DFT results

Q: What does r²SCAN-L give for trigonal Sr$_{3}$NiNb$_{2}$O$_{9}$ (strontium nickel niobium oxide) (P$\bar{3}$m1) (remark: doubtful: it includes the strain energy of another functional's geometry)?
A: The enthalpy of formation is -2.9 eV atom⁻¹.

Task: estimate the PET-OMat-S (machine-learned potential) result for orthorhombic Zr$_{4}$TiMoN$_{6}$ (zirconium titanium molybdenum nitride) (Amm2).
Answer: enthalpy of formation -1.5 eV atom⁻¹

Task: estimate the rVV10 result for monoclinic CH$_{7}$N$_{7}$O$_{4}$ (Pc) (-2% equibiaxial strain in (001)).
Answer: atomic volume 9 Å³ per atom
In experiments on unstrained CH7N7O4 (Pc), the volume is 9.59 Å³/atom (293 K, diffraction).

Q: What does r2SCAN meta-GGA give for cubic SnS (tin sulfide) (Pm$\bar{3}$m)?
A: The mass density is 5.670 g/cm3, the average distance from each atom to its closest neighbor is 3.061 Å, the a-axis length is 3.535 Å and the average distance from the Sn site to its 8 nearest neighbors is 3.061 Å.
When SnS (orthorhombic, Pnma) is measured, the density is 5.08 g/cm³.

Q: What does DFT (PBEsol) give for monoclinic La2NTeF (#12) (at the lattice parameters of La2NSeF)?
A: The effective mass of electrons is 1.16 m0.

Q: What does DFT (PBEsol) give for orthorhombic intermetallic Mo$_{4}$Co$_{2}$NiRu (Pmm2)?
A: The DOS near E$_{F}$ (about ±0.4 eV) is 1.014 states/eV per atom, the G$_{H}$ is 102.0 GPa, the VRH Young's modulus is 273.1 GPa, the VRH Poisson's ratio is 0.338, the aggregate compressional wave velocity V$_{P}$ is 6.297 km/s and the polycrystalline shear wave velocity is 3.115 km/s.

Task: estimate the DFT (PBEsol) result for trigonal K$_{2}$ZnCoH$_{6}$ (potassium zinc cobalt hydride) (P$\bar{3}$m1).
Answer: DOS near E$_{F}$ (about ±0.2 eV) 0.279 states/eV per atom, spin polarization near E$_{F}$ 20.73 %, G$_{H}$ 18.45 GPa, VRH Young's modulus 45.70 GPa, elastic stiffness constant C$_{11}$ 41.91 GPa and elastic stiffness constant C$_{12}$ 15.45 GPa

Task: estimate the PET-OMAD-S (machine-learned potential) result for orthorhombic CuAg$_{2}$SbSe$_{4}$ (Pmm2).
Answer: relative energy E$_{rel}$ (reference: I$\bar{4}$2m ordering) 59.34 meV atom⁻¹

Q: What does r2SCAN meta-GGA give for tetragonal intermetallic Nb$_{3}$TaMo$_{4}$ (P4/mmm)?
A: The mass density is 10.50 g/cm3, the average distance from each atom to its closest neighbor is 2.787 Å, the a-axis length is 3.215 Å, the unit-cell parameter c is 12.91 Å and the average distance from the Ta site to its 8 nearest neighbors is 2.789 Å.

Task: estimate the PET-OMat-S (machine-learned potential) result for tetragonal intermetallic Ru$_{8}$Ni (I4/mmm).
Answer: G$_{H}$ 161.0 GPa, VRH Young's modulus 404.6 GPa, elastic stiffness constant C$_{11}$ 519.8 GPa, elastic stiffness constant C$_{12}$ 105.4 GPa, elastic stiffness constant C$_{13}$ 203.9 GPa and elastic stiffness constant C$_{33}$ 423.7 GPa

Task: estimate the SCAN+rVV10 result for NiIr5 (Cmmm) (+1% biaxial strain in the (001) plane).
Answer: DOS near E$_{F}$ (about ±0.2 eV) 1.203 states/eV per atom

Task: estimate the r2SCAN meta-GGA result for trigonal Ba$_{2}$SrFe$_{3}$O$_{9}$ (barium strontium iron oxide) (P$\bar{3}$m1) (+2.25% shear, axes [11$\bar{2}$0] and [1$\bar{1}$00]).
Answer: magnetization M 0.8 μB per atom